compound	symmetry	method	result	experiment
triclinic V4O3F9	P1, no. 1	HSE06 hybrid DFT	calculated lowest direct bandgap 2.72 eV	-
cubic spinel Zn2GeO4	-	r2SCAN meta-GGA	first-order pressure coefficient of the electronic gap 32.1 meV/GPa; calculated hydrostatic deformation potential of the gap (dE_g/dlnV) -6.25 eV; calculated hydrostatic deformation potential of the lowest direct gap (dE/d ln V) -6.25 eV; B 195 GPa	Zn2GeO4 (R-3): bulk modulus = 117.8 GPa (powder, 295 K, synchrotron X-ray diffraction in a diamond anvil cell)